Computed values

The (11-20) face of Cd2SSe (P3m1) (4.3 Å thick film) was studied in PBE+D3(BJ), where its calculated Eg^dir equals 2.450 eV.

In experiments on BiI3 (R-3), the smallest direct gap is 1.96 eV (single crystal, spectroscopic ellipsometry). Within HSE06@PBE, rhombohedral BiI3 is found to have a calculated Eg^dir of 2.987 eV.

Within GGA-PBEsol, the (110) face of Ni-Cu compound NiCu (C2/m) (4.7 Å thick film) is found to have a net magnetic moment μ of 0.22 μB per atom.

Within rVV10, a sheet of Ge2SbInS5 (P3m1) (1 layer) is found to have a formation energy from the elements of -0.42 eV/atom.

Within DFT-LDA, a two-dimensional crystal of Mg2H2O3 (P-3m1) (2 layers thick) is found to have an ionization energy of 3.86 eV.

Hf3InN4 (hafnium indium nitride) (Pm-3m) was studied in r²SCAN, where its density of states within about 0.4 eV of the Fermi energy equals 0.263 states/eV per atom.

The (11-20) surface of InGaAlAs3 (P3m1) (8.3 Å film) was studied in GGA-PBE, where its electron affinity (EA) equals 3.91 eV.

As measured, SiC (F-43m) has a density of 3.22 g/cm³ (β, face-centered cubic, X-ray density). Within GGA-PBE, 3C-SiC is found to have a mass density of 3.174 g cm⁻³, an average distance from each atom to its closest neighbor of 1.896 angstrom, a Si–neighbour distance averaged over the 4 closest atoms of 1.896 angstrom and a C–neighbour distance averaged over the 4 closest atoms of 1.896 angstrom.